crystal  space group  case  experiment  theory  result
Hf₃N₄Zr  P4/mmm  -  -  HSE06  computed band gap 0.0 eV
BGeLiO₄  I4̄  under 6 GPa  BGeLiO4 (I-4) at ambient pressure: volume 9.99 Å³/atom (diffraction)  PET-OMAD-S (machine-learned potential)  volume 9 Å³/atom
MgTe₃Zn₂  P3m1  -  -  LDA  hole mass (harmonic mean over directions) 0.227 m_e
Na4Br3F  Pm-3m  -  -  PET-OMAD-S (machine-learned potential)  bulk modulus 25 GPa